Simulation summary

| compound | symmetry | theory | result | observed |
|---|---|---|---|---|
| BiSeI | Pmmn | r2SCAN+rVV10 | cell volume per atom 35.9 Å³/atom | BiSeI (Pnma): volume = 32.34 Å³/atom (293 K, diffraction) |
| technetium zinc silicide (Tc2ZnSi2) | I4/mmm | DFT (r2SCAN) | magnetic moment 0.00 Bohr magnetons per atom | - |
| Rb2CdTiSe4 | Fddd | r2SCAN with independent particles and HSE06's gap, where absorption reaches 1 per μm | threshold energy hν for an absorption coefficient of 1 per micron 3.24 eV | - |
| Mg2Pt | P4/nmm | DFT (r2SCAN) | ΔEf -0.64 eV per atom | Mg2Pt (I4/mcm): formation enthalpy = -195.6 kJ/mol (powder, 298 K, solution calorimetry in tin) |